Simulation summary

Within PBE, the (110) face of bcc molybdenum (4.5 Å thin film) is found to have a surface energy of 2.69 J m-2. As measured, Mo (Im-3m) has a mean surface energy of 3 J/m².
The La_{Ca} defect in Na2CaOF2 (P4/mmm) (at a (001) biaxial strain of +1% (ordered structure's axes), site fraction 1/4) was studied in PBEsol, where its unit-cell edge length a equals 4.693 Å, its length of lattice vector c equals 4.621 Å, its average nearest-neighbor distance at the 6-coordinate dopant site equals 2.355 Å and its ΔV/V (per-atom volumes) equals 1.793 %.
Within PET-MAD-S 1.6 (machine-learned potential), K5Sr2Sb3 (I4/mmm) is found to have a bulk modulus of 18 GPa.
lanthanum yttriate (LaYO3) (C2/m) was studied in LDA, where its heat of formation equals -3.79 eV/atom.